Calculated properties

r2SCAN+rVV10 gives Co4AlIn2Ge [Pmmm] an energy of formation of 0.03 eV/atom.

DFT-HSE06 gives Cr2Mn3Al [P4/mmm] ((001) in-plane biaxial strain of +3%, no out-of-plane cell relaxation) (remark: without LO-TO splitting) a top optical phonon of 421 cm-1.

DFT-HSE06 predicts that Pt5Zn3 [R-3m] has a density of states within about 0.2 eV of the Fermi level of 0.357 states/eV per atom.

WC predicts that wurtzite indium(III) phosphide (+1.5% axial strain along [1-100] at fixed cross-section) has an energy relative to the unstrained cell of 1.882 meV/atom and a uniaxial stress, positive in tension of 1.666 GPa.

PET-MAD-S 1.6 (machine-learned potential) gives HfIr2Zn [P4/mmm] a volume of 15.3 Å³/atom.

DFT-PBEsol gives AlGa3As2Sb2 [C2] a Vickers hardness (empirical estimate) of 5.393 GPa, a longitudinal speed of sound in a polycrystal of 4.592 km/s, a transverse speed of sound in a polycrystal of 2.642 km/s and an elastic Debye temperature of 296.6 K.

DFT-PBEsol gives LiCuZnSnS2Se2 [P1] a longitudinal speed of sound in a polycrystal of 4.287 km/s, a transverse speed of sound in a polycrystal of 2.217 km/s and an elastic Debye temperature of 265.5 K.

DFT-r2SCAN predicts that Na2LiInI4 [I4/mmm] has a lowest optical phonon at the zone centre (negative if imaginary) of -105.3 cm⁻¹.

Experiment gives unstrained MgO (rocksalt, Fm-3m) a highest zone-centre phonon of 401 cm⁻¹ (powder, IR absorption). SevenNet-0 (machine-learned potential) predicts that MgO (magnesia) [P3m1] (keeping the ZnO lattice) (remark: without LO-TO splitting) has a top optical phonon of 593 cm-1.

DFT-r2SCAN predicts that Al2PAsO8 [Cmmm] (+3.6% [001]/[100] shear strain) (remark: without LO-TO splitting) has a top optical phonon of 898 cm-1.

optB88-vdW gives GaIn3Sb3As [Pmm2] an elastic Debye temperature of 199.5 K.

PET-OMat-S (machine-learned potential) predicts that MgZnTe2 [P-4m2] (+0.5% biaxial strain in the (100) plane) has a volume of 32.2 Å³/atom.

DFT-r2SCAN gives Zr4CN3 [P2/m] a volume of 12.3 Å³/atom.

GW (G0W0 from r2SCAN) gives Ba4BiSbO8 [Cmmm] a calculated smallest direct gap of 3.520 eV.

PBEsol+SOC gives TaCrC [P3m1] a density of states within about 0.2 eV of the Fermi level of 0.448 states/eV per atom.

SG4 predicts that BaCaAs2 [P-6m2] has an energy of formation of -1.03 eV/atom.